First-principles data

formula, space group, system, method, remark, result, observed
beta-MoGe₂, I4/mmm, -, MS2, -, density of states within about 0.2 eV of the Fermi level 0.166 states/eV per atom; mean Fermi velocity 4.011 10⁵ m/s, -
RuCo3Ni3, R3m, -, r2SCAN+rVV10, -, spin polarisation near the Fermi level -54.68 %; largest spin moment on one atom 2.000 μB, -
Ti₅Tl₃, Cmmm, -, PET-OMat-S (machine-learned potential), -, formation energy 0.09 eV per atom, -
Ba2SrCu3In9, Fmm2, -, r²SCAN, -, volume 25.9 Å³ per atom, -
LiCa₂AgCl₆, R3, under 0.5 GPa, HSEsol, -, calculated smallest direct gap 5.146 eV; median energy of the optical transitions 10.64 eV, -
CdCu₄In, F4̄3m, -, GGA-PBEsol, -, formation energy -0.01 eV per atom, -
Zn₃SSeTe, Imm2, +1.5% axial strain in the [010] direction, vdW-DF, -, hole mass (harmonic mean over directions) 0.280 m_e, -
fergusonite LuNbO₄, C2/c, -, HSE12s+SOC, -, calculated smallest direct gap 5.748 eV; hole mass (harmonic mean over directions) 1.683 m_e, -
NbW6Al, P4/mmm, "+2.4% biaxial strain in the (001) plane, other dimensions held", CHGNet 0.3.0 (machine-learned potential), -, "energy relative to the unstrained cell 29.84 meV/atom; mean in-plane stress, positive in tension 11.52 GPa", -
NbO₂, I4₁/amd, -, r²SCAN, -, transverse speed of sound in a polycrystal 4.156 km/s; elastic Debye temperature 605.7 K, "NbO2 (I41/a): Debye temperature = 591 K (single crystal, 295 K, from elastic constants, ultrasonic pulse transit times); NbO2 (tetragonal, I41/a): transverse speed of sound = 4.069 km/s (298 K, Hill average from single-crystal constants, ultrasonic pulse)"
Na₂TlAsO₄, I4̄2m, in the unit cell of Na₂TlPO₄, r²SCAN, -, electron effective mass 0.71 electron masses, -
CrBiO₃, Pm3̄m, -, GGA-PBEsol, not the ground state, bulk modulus 204 GPa, -